potassium aluminium tetrafluoride (#119) was studied in SCAN, where its hole effective mass (harmonic mean over directions) equals 3.511 m0. Within PET-OMAD-S+D3(BJ) (machine-learned potential), sodium indium double tungstate (#3) is found to have a compression modulus of 120 GPa. Within PBEsol+D3, CsBiF6 (R-3) is found to have a volume per atom of 17.6 Å³/atom. When CsBiF6 (R-3) is measured, the volume is 18.78 Å³/atom (diffraction). Bi2Te3-type indium sesquitelluride was studied in PBE+D3(BJ), where its volume per atom equals 30.0 Å³/atom. Experiment gives In2Te3 (F-43m) a volume of 35.18 Å³/atom (diffraction). Within PET-OMat-S (machine-learned potential), Fe3Co2Mn (#123) (-1% isotropic strain within the (001) plane) is found to have a total energy per atom referenced to zero strain of 1.816 meV atom⁻¹ and an average in-plane normal stress (+ tensile, − compressive) of -2.591 GPa. Within PBEsol, Pt2Ni2GeSi3 (#6) (-1.6% isotropic strain within the (010) plane) is found to have a unit cell dimension a of 5.313 Å, a b lattice parameter of 3.585 Å, a length of lattice vector c of 5.708 Å, a density of 10.15 g/cm³, a mean nearest-neighbor separation of 2.365 Å and a minimum distance from Ni to its nearest neighbors of 2.350 Å. TiWN (P31m) was studied in PBE, where its lowest optical phonon frequency at Γ (imaginary shown as negative) equals 133.7 1/cm. BiCuSeO (#129) (at 7.5 GPa) was studied in LDA, where its lowest optical phonon frequency at Γ (imaginary shown as negative) equals 67.78 1/cm. Within PBEsol, beta-tungsten silicide is found to have a compression modulus of 235 GPa. Experiment gives WSi2 (I4/mmm) a bulk modulus of 222 GPa. Within PBE, LiNbO3-type lithium metatantalate (+2.25% isotropic strain within the (0001) plane) is found to have a computed direct gap Eg,dir of 3.567 eV. Experiment gives unstrained LiTaO3 (R3c) a smallest direct gap of 4.9 eV (298 K). Y2AuO4 (I4/mmm) was studied in PBEsol (remark: doubtful), where its mean density of states in a window of roughly ±0.2 eV centred on EF equals 0.058 states/eV per atom. Within PBEsol, NaZnAs (#129) (+0.75% isotropic strain within the (001) plane) is found to have a volume per atom of 20.2 Å³/atom. ZrHfSi2 (#59) was studied in r²SCAN (remark: doubtful: it includes the strain energy of another functional's geometry), where its formation enthalpy equals -0.51 eV/atom. Within PBE+U, FeTeO3F (P21/c) is found to have a unit cell dimension a of 5.154 Å, a b lattice parameter of 5.200 Å, a length of lattice vector c of 12.89 Å and a β (conventional cell) of 105.6 °. As measured, it has a = 5.067, b = 5.055 Å (single crystal, single-crystal X-ray diffraction, on the paper's own axes). In3GaAl2N6 (#8) (-1% isotropic strain within the (100) plane) was studied in PBE, where its unit cell dimension a equals 12.47 Å, its b lattice parameter equals 3.314 Å, its length of lattice vector c equals 7.948 Å, its density equals 5.776 g/cm³, its mean nearest-neighbor separation equals 1.991 Å and its minimum distance from Al to its nearest neighbors equals 1.883 Å. Within PBEsol, LiLaVAs2 (#47) ((010)-layered antiferromagnetic order) is found to have a volume per atom of 19.1 Å³/atom.